DFT-PBEsol gives AlLaLu<sub>2</sub>O<sub>6</sub> (space group I4/m) a volume per atom of 12.9 A^3/atom.
DFT-PBE predicts that C<sub>2</sub>TaV (space group P2/m) has a volume per atom of 10.2 A^3/atom.
Experiment gives Mo6S8Sn (R-3) a volume of 18.39 Å³/atom (diffraction). DFT-PBEsol predicts that Mo<sub>6</sub>S<sub>8</sub>Sn (space group R-3) has a volume per atom of 17.9 A^3/atom.
PET-MAD-S 1.6 (machine-learned potential) predicts that Sn2Ge3 (space group Cm) has a volume per atom of 27.7 A^3/atom.
MACE-MPA-0 (machine-learned potential) predicts that MoN<sub>2</sub>V (space group P3m1) (biaxial ε<sub>∥</sub> = -0.5%, (0001) plane) has a volume per atom of 9.4 A^3/atom.
DFT-PBE predicts that CoFePtNi (space group Pmmm) has a volume per atom of 12.4 A^3/atom.
DFT-PBEsol predicts that Bi<sub>2</sub>NbO<sub>8</sub>Ta (space group Pm) (+3% strain applied along the [100] axis) has a volume per atom of 14.3 A^3/atom.
DFT-PBE gives Al2InGaO6 (space group P-6m2) a volume per atom of 11.2 A^3/atom.